Computed values

- LaRh<sub>6</sub>Ge<sub>3</sub>As [P-6m2], Zn dopant on a Ge site, sublattice concentration 1/9: r²SCAN lattice constant a 7.151 Å, unit-cell parameter c 3.906 Å, average distance from the dopant site to its 6 nearest neighbors 2.587 Å, atomic volume change ΔΩ/Ω<sub>0</sub> -0.071 %
- ZrTi<sub>2</sub>Nb<sub>6</sub> [C2/m], (010) slab, 4.6 Å thick: HSE12s (remark: doubtful) DOS near E<sub>F</sub> (about ±0.2 eV) 1.040 states/eV per atom
- CmAs, (001) film, with a thickness of about 12 Å: GGA-PBEsol magnetic moment 3.5 μB/atom
- La<sub>3</sub>Cu<sub>2</sub>Zn<sub>7</sub> [C2/m]: DFT-LDA DOS near E<sub>F</sub> (about ±0.4 eV) 0.622 states/eV per atom
- PtZn<sub>7</sub> [Fm-3m], Au dopant on a Pt site, sublattice concentration 1/4: r²SCAN (remark: doubtful) substitution energy 1.2 eV
- ferberite (ferrous tungstate), (001) slab, 7.4 Å thick: GGA-PBEsol magnetic moment 0.7 μB/atom
- VSe [Cmcm], Nb substituting for V, 1 in 16: GGA-PBEsol (remark: doubtful) substitution energy 0.4 eV
- VW<sub>2</sub>GeSi<sub>5</sub> [Fmm2], (100) slab, 6.8 Å thick: HISS (remark: doubtful) work function Φ 4.1 eV
- zircon-type ZrSiO<sub>4</sub>, W dopant on a Zr site, sublattice concentration 1/8: r²SCAN total spin magnetic moment of the cell 2 μ_B
- Y6ScGaN8 [R-3m], neutral Y vacancy (site 2 of 3), 48-atom cell: r²SCAN (remark: doubtful: the moment doesn't fit the electron count, so bands are partly filled on this k-mesh) calculated largest gap near E<sub>F</sub> 0.917 eV, calculated HOMO-LUMO energy gap ΔE<sub>HL</sub> 0.000 eV
- Rb2SiH5F [I4mm], (100) surface, 11.4 Å film: GGA-PBEsol IP 4.3 eV
- Mg<sub>2</sub>Sc<sub>2</sub>Pd [I4/mmm], (110) slab, 9.2 Å thick: r²SCAN work function Φ 3.5 eV
- GaN [P-6m2]: r2SCAN+rVV10 C<sub>44</sub> 21.18 GPa, isotropic Poisson ratio (VRH) 0.292; vs lab value: GaN (P63mc): Poisson's ratio 0.18 (single crystal, 298 K)
- Ca<sub>5</sub>MnSe<sub>6</sub> [C2/m], As dopant on a Se site (site 2 of 2), sublattice concentration 1/18: r2SCAN+rVV10 total spin magnetic moment of the cell 14 μ_B, largest local magnetic moment (spin contribution) 4.629 μ_B
- BeHgS<sub>2</sub> [Pna2<sub>1</sub>], (100) slab, 6.4 Å thick: HSE calculated E<sub>g</sub>^dir 3.018 eV
- Ti2C, (100) film, about 10 Å thick: DFT-LDA work function Φ 3.0 eV
- ScHf<sub>3</sub>Pt<sub>12</sub> [P4/mmm], neutral Pt vacancy (site 2 of 5), 32 atoms per supercell, pure elements as reference: PET-OMat-S (machine-learned potential) formation enthalpy 2.3 eV
- Zr2PdS6 [P-1]: PBE0 calculated E<sub>gap</sub> 1.9 eV
- Au<sub>3</sub>Sn<sub>3</sub>BiSb<sub>2</sub> [P1]: GGA-PBEsol DOS near E<sub>F</sub> (about ±0.4 eV) 0.452 states/eV per atom, energy relative to the composition-weighted average of AuSnSb and AuSnBi in their R3 forms 0.409 meV atom⁻¹
- Rh<sub>3</sub>Cu<sub>3</sub>Ag [Cmcm]: GGA-PBEsol DOS near E<sub>F</sub> (about ±0.4 eV) 0.973 states/eV per atom, energy relative to the composition-weighted average of Rh<sub>3</sub>Cu<sub>4</sub> and Rh<sub>3</sub>Ag<sub>4</sub> in their I4/mmm forms 26.01 meV atom⁻¹
- CaMg<sub>14</sub>Zr [P4/mmm], neutral O in an interstitial position, 32-atom host supercell: DFT-LDA DOS near E<sub>F</sub> (about ±0.4 eV) 0.571 states/eV per atom
- Ni<sub>8</sub>PtSi<sub>3</sub> [P1], near pair: r²SCAN shortest Pt···Pt pair distance d<sub>min</sub> 2.681 Å
- Mg<sub>5</sub>Pt<sub>6</sub>Al [Immm]: SevenNet-0 (machine-learned potential) volume 16 Å³/atom
- InGa<sub>2</sub>TeSe<sub>2</sub> [P3m1], S dopant on a Te site (site 2 of 2), sublattice concentration 1/8: rVV10 substitution energy -0.7 eV
- Zr<sub>3</sub>NbN<sub>3</sub> [Cmcm], (001) slab, 9.2 Å thick: WC (remark: doubtful: it includes the strain energy of another functional's geometry) specific surface energy 1.7 J m⁻²
- dinickel orthosilicate [Fd-3m]: LMBJ largest local magnetic moment (spin contribution) 1.799 μ_B; vs lab value: Ni2SiO4 (Pnma): ordered moment 2.08 μB (for Ni, the larger of two sites' moments, at 2 K, by neutron diffraction, on a powder)
- CaHgO<sub>2</sub> [P6<sub>3</sub>/mmc]: HSE calculated E<sub>g</sub>^dir 4.037 eV
- TaWGe<sub>2</sub>Si<sub>2</sub> [P4/mmm]: GGA-PBEsol bulk elastic modulus 195 GPa
- PdSe2 [Pa-3]: r²SCAN volume 20 Å³/atom; vs lab value: PdSe2 (Pbca): volume 21.20 Å³/atom (diffraction)
- Ag2ZnAlTe4 [I-4]: WC DOS near E<sub>F</sub> (about ±0.4 eV) 0.523 states/eV per atom
- MgY<sub>2</sub>Ag [Fm-3m], neutral Mg antisite on the Ag site, 32-atom host supercell: r²SCAN mean radial shift ⟨Δr⟩ of the defect's first neighbours (negative if inward) 0.066 Å, largest displacement magnitude among host-lattice atoms 0.068 Å
- wolframite-type ferrous molybdate, (110) slab, 7.1 Å thick: HSE IP 6.0 eV